First-principles data

formula & space group & system & experimental value & method & remark & ΔH$_f$ [eV/atom] \\
\hline
SrSnPCl & R3m & - & - & DFT (PBEsol) & - & -1.2 \\
C15 ZrV2 & Fd-3m & - & - & DFT (r2SCAN) & - & 0.1 \\
Zr$_2$Sc$_2$O$_7$ & Fd$\bar{3}$m & - & - & r²SCAN+D3(BJ) & - & -3.6 \\
rock-salt PbSe & Fm-3m & - & formation enthalpy = -102.9 kJ/mol, or -0.5332 eV/atom (298 K) & MACE-MPA-0 (machine-learned potential) & - & -0.6 \\
LuLaMgSe$_4$ & I4mm & - & - & DFT (PBEsol) & - & -1.4 \\
CaBaPI & Pmm2 & - & - & DFT (PBE) & - & -1.3 \\
SnCu$_3$CdSiO$_8$ & R3m & - & - & r²SCAN+D3(BJ)-ATM & - & -1.4 \\
InGa3P2Sb2 & R3m & - & - & DFT (PBE) & - & -0.2 \\
B2 RuGa & Pm-3m & - & formation enthalpy = -70.8 kJ/mol (give or take 0.024, by direct synthesis calorimetry) & PET-OMat-S (machine-learned potential) & - & -0.3 \\
HfNbV$_{2}$O$_{8}$ & C2/m, #12 & spins ferromagnetic & - & DFT (LDA) & - & -3.1 \\
AuNi3Ag2Sn2 & Pmm2 & - & - & SevenNet-l3i5 (machine-learned potential) & - & -0.1 \\
CuSc$_2$SiN$_4$ & P$\bar{6}$m2 & - & - & SevenNet-l3i5 (machine-learned potential) & - & -0.8 \\
In$_2$FeNiSm & I$\bar{4}$m2 & - & - & DFT (PBEsol) & - & 0.0 \\
Fe$_5$Pt & P4/mmm & - & - & PET-OMat-S (machine-learned potential) & - & 0.0 \\
InYBa$_2$Te$_5$ & Cmc2$_1$ & - & - & DFT (PBE) & - & -1.3 \\
La2TiMnO6 & Fm-3m & - & - & DFT (PBE) & doubtful: it includes the strain energy of another functional's geometry & -2.8 \\